{"compound": "double perovskite Ba2CoMoO6", "system": "at 10 GPa", "method": "WC", "D(E) averaged from about 0.2 eV below to about 0.2 eV above EF [states/eV per atom]": 0.430, "spin polarization P close to the Fermi level [%]": -92.49, "maximum local spin moment [Bohr magnetons]": 2.595, "observed": "Ba2CoMoO6 (Fm-3m) at ambient pressure: ordered moment = 2 μB (for Co, 4 K, neutron diffraction)"}
{"compound": "Ba2AlTaO6", "space_group": "Fm-3m", "method": "PBEsol", "atomic volume [Å³ per atom]": 12.6}
{"compound": "tetragonal CrB", "space_group": "I41/amd", "method": "PBE", "ρ [g/cm3]": 6.259, "average nearest-neighbor distance [Å]": 1.967, "lattice parameter a [Å]": 2.917, "cell parameter along the c axis [Å]": 15.66, "average of the 7 shortest interatomic distances from the Cr site [Å]": 2.185, "observed": "density = 6200 kg/m³, or 6.2 g/cm³ (tetragonal), a = 2.94, c = 15.72 Å (MoB type (low-temperature modification))"}
{"compound": "3C-SiC", "space_group": "F-43m", "method": "Tersoff (force field)", "ΔE (vs. Cm phase) [meV atom⁻¹]": -646.2}